{"compound": "NbMo2CN2", "space_group": "P-6m2", "system": "O substituting for C, 1 in 4", "method": "DFT (PBE)", "N(E) within ~0.4 eV of EF [states/eV per atom]": 0.407}
{"compound": "BaHfO2", "space_group": "R3m", "system": "(11-20) surface, 3.7 Å film", "method": "DFT (PBE)", "remark": "doubtful: it includes the strain energy of another functional's geometry", "surface energy σ [J/m2]": 0.1}
{"compound": "B4NP3", "space_group": "Pmm2", "system": "neutral Li interstitial, 32-atom cell", "method": "DFT (PBEsol)", "remark": "doubtful", "total magnetic moment per cell [μB]": 0.004, "highest spin moment of any atom [μB]": 0.000}
{"compound": "(100) Al1 In1 Se4 Tl2 surface", "space_group": "I4̄2m, no. 121", "system": "4.0 Å film", "method": "r2SCAN meta-GGA", "surface energy σ [J/m2]": 0.2}
{"compound": "Mg1 O2 Zn1", "space_group": "R3m, no. 160", "system": "under +3% of biaxial strain in the (0001) plane ({111} on the underlying cubic axes)", "method": "DFT (PBE)", "a-axis lattice constant [Å]": 3.369, "c-axis lattice parameter [Å]": 15.59}
{"compound": "Sn2GeSiO8", "space_group": "C2/m", "system": "Sb substituting for Sn, 1 in 6", "method": "DFT-LDA", "a-axis lattice constant [Å]": 9.030, "b lattice parameter [Å]": 6.015, "c-axis lattice parameter [Å]": 4.537, "mean distance between the dopant and its 6 nearest neighbours [Å]": 2.021, "relative variation of the volume per atom [%]": 1.315}
{"compound": "(001) F1 Li4 N1 surface", "space_group": "I4₁/a, no. 88", "system": "9.8 Å film", "method": "HSE06 hybrid DFT", "ionisation energy [eV]": 3.0}
{"compound": "Al1 Ga5 Sb6", "space_group": "Cm, no. 8", "method": "DFT (PBE)", "computed E_gap [eV]": 0.0}
{"compound": "Ag", "space_group": "Fm-3m", "system": "(001) surface, 12.2 Å film", "method": "rVV10", "N(E) within ~0.2 eV of EF [states/eV per atom]": 0.270}
{"compound": "(101̄0) C2 Hf1 Zr1 surface", "space_group": "R3̄m, no. 166", "system": "3.8 Å film", "method": "r2SCAN meta-GGA", "conduction band minimum below the vacuum level [eV]": 3.1}
{"compound": "ZrNF", "space_group": "F-43m", "system": "(110) surface, 3.6 Å film", "method": "AM05", "ionisation energy [eV]": 5.5}
{"compound": "PtMo3Te4Se4", "space_group": "Pm", "method": "vdW-DF", "N(E) within ~0.4 eV of EF [states/eV per atom]": 0.361}
{"compound": "Ti5Al2C3", "space_group": "R-3m", "system": "In substituting for Al, 16.7% In", "method": "DFT-LDA", "a-axis lattice constant [Å]": 3.031, "c-axis lattice parameter [Å]": 48.00, "mean distance between the dopant and its 12 nearest neighbours [Å]": 2.965, "relative variation of the volume per atom [%]": 1.065}
{"compound": "TiO2(B)", "space_group": "C2/m", "system": "(001) surface, 12.5 Å film", "method": "DFT (PBEsol)", "ionisation energy [eV]": 7.0, "experiment": "TiO2 (P42/mnm): ionisation energy = 7.36 eV (single crystal, (001) face, photoelectron spectroscopy)"}
{"compound": "(110) C2 Ta1 V1 surface", "space_group": "P4/mmm, no. 123", "system": "4.4 Å film", "method": "PET-OMat-S (machine-learned potential)", "surface energy σ [J/m2]": 1.4}
{"compound": "(010) Cd1 P4 surface", "space_group": "P2₁/c, no. 14", "system": "10.2 Å film", "method": "HSE06 hybrid DFT", "remark": "doubtful: the cells may differ in a second way, such as a distortion that only some of them made, so their differences needn't come from the stated change", "computed E_gap [eV]": 1.1, "experiment": "bulk Cd1 P4 (monoclinic, P21/c): optical gap = 1.0 eV (polycrystal, 300 K, optical absorption edge)"}
{"compound": "Cu8 Mg3 Pd1", "space_group": "P4̄m2, no. 115", "method": "DFT (PBEsol)", "N(E) within ~0.4 eV of EF [states/eV per atom]": 0.338}
{"compound": "(100) Li1 Ni1 O2 surface", "space_group": "C2/m, no. 12", "system": "4.8 Å film", "method": "PET-OMat-S (machine-learned potential)", "surface energy σ [J/m2]": 1.1}
{"compound": "Cd1 Mg3", "system": "(111) surface slab, about 8 Å thick, with Hg for the outermost Cd", "method": "DFT-LDA", "remark": "doubtful", "nearest-neighbor distance between a substituted site and the rest of the film [Å]": 2.991}
{"compound": "L12 LaPd3", "space_group": "Pm-3m", "method": "DFT (PBEsol)", "a-axis lattice constant [Å]": 4.157, "theoretical density [g/cm^3]": 10.59, "mean distance to the closest neighbouring atom [Å]": 2.940, "smallest interatomic separation [Å]": 2.940, "experiment": "a = 4.233 Å (ordered Cu3Au type)"}
{"compound": "Ge1 Si3", "space_group": "Pm, no. 6", "system": "In on the Ge site (site 1 of 3), 1 in 6", "method": "DFT (PBEsol)", "remark": "doubtful", "total magnetic moment per cell [μB]": 0.169, "highest spin moment of any atom [μB]": 0.015}
{"compound": "Ir", "system": "(111) surface slab, about 11 Å thick, with Ru for the outermost Ir", "method": "DFT (PBEsol)", "mean distance to the closest neighbouring atom [Å]": 2.634, "distance between the outermost atomic planes [Å]": 8.678, "nearest-neighbor distance between a substituted site and the rest of the film [Å]": 2.615}
{"compound": "In2SeS", "space_group": "R3m", "system": "sheet, 3 layers", "method": "HSE06@PBE", "remark": "doubtful", "ionisation energy [eV]": 6.4}
{"compound": "NiFe", "system": "(110) film, about 9 Å thick ({100} on the underlying cubic axes), with Ru for the outermost Fe", "method": "DFT-LDA", "remark": "doubtful", "vacuum work function [eV]": 5.0}
{"compound": "Mg2SnGeO6", "space_group": "R3", "method": "DFT (PBEsol)", "remark": "doubtful: it includes the strain energy of another functional's geometry", "E_f [eV per atom]": -2.2}
{"compound": "(100) Ga3 Ta2 surface", "space_group": "P4/m, no. 83", "system": "22.1 Å film", "method": "DFT (PBEsol)", "surface energy σ [J/m2]": 1.7}
{"compound": "O3-type NaCrS₂", "space_group": "R3̄m, no. 166", "system": "neutral S vacancy, 28-atom cell", "method": "r2SCAN meta-GGA", "total magnetic moment per cell [μB]": 21, "highest spin moment of any atom [μB]": 3.104}
{"compound": "melonite (NiTe₂)", "method": "DFT (PBE)", "remark": "doubtful: it includes the strain energy of another functional's geometry", "E_f [eV per atom]": -0.2, "experiment": "formation enthalpy = -21 kcal/mol, or -0.304 eV/atom (298 K)"}
{"compound": "2H-SnS₂", "space_group": "P3̄m1, no. 164", "system": "atomically thin sheet, 2 layers", "method": "DFT-LDA", "energy of cleavage [J/m2]": 0.2}
{"compound": "Ag2 As1 Pb1 Sr2", "space_group": "P6̄m2, no. 187", "method": "revPBE+D3(BJ)", "N(E) within ~0.2 eV of EF [states/eV per atom]": 0.412}
{"compound": "Al1 As1 Ga1 Sb1", "space_group": "P3m1, no. 156", "method": "DFT (PBE)", "remark": "doubtful: it includes the strain energy of another functional's geometry", "ΔE_mix vs. P3m1 GaAlSb₂ and P3m1 GaAlAs₂ [meV atom⁻¹]": 18.35}
{"compound": "CoIr2", "space_group": "C2/c", "system": "(001) surface, 6.5 Å film", "method": "SevenNet-0 (machine-learned potential)", "surface energy σ [J/m2]": 2.5}